DFT results

PdSiSe3 (C2/m) was studied in r2SCAN+rVV10, where its calculated minimum direct band gap equals 1.41 eV.
cubic NaPF6 (sodium hexafluorophosphate) (Fm-3m) was studied in r2SCAN, where its calculated minimum direct band gap equals 8.40 eV.
Within r2SCAN+U, monoclinic BaCuFeF7 (Cc) is found to have a calculated minimum direct band gap of 1.42 eV.
triclinic SmBO3 (samarium orthoborate) (P-1) was studied in r2SCAN (remark: 4f levels left out), where its calculated minimum direct band gap equals 5.99 eV.
alpha-CsHF2 (I4/mcm) was studied in r2SCAN, where its calculated minimum direct band gap equals 7.33 eV.
Within r2SCAN+rVV10, C12H8O14Sr2 (P-1) is found to have a calculated minimum direct band gap of 2.91 eV.
In the lab, AgNbO3 (Pbcm) shows a band gap of 2.8 eV (polycrystal, UV-vis absorption). Within r2SCAN, AgNbO3 (Pm-3m) is found to have a calculated minimum direct band gap of 1.99 eV.
cubic BaRhF6 (barium hexafluoridorhodate(IV)) (Fm-3m) was studied in r2SCAN, where its calculated minimum direct band gap equals 0.54 eV.
Within r2SCAN, Rb3NaRu2O8 (P-3m1) is found to have a calculated minimum direct band gap of 1.31 eV.
orthorhombic In2SiO5 (Pnnm) was studied in r2SCAN, where its calculated minimum direct band gap equals 2.88 eV.
TiP2O6F2 (P-3m1) was studied in r2SCAN+rVV10, where its calculated minimum direct band gap equals 2.80 eV.
Within r2SCAN, hexagonal Tl3AsO4 (thallous arsenate) (P63) is found to have a calculated minimum direct band gap of 3.08 eV and a bandgap calculated with spin–orbit coupling (SOC) of 2.80 eV.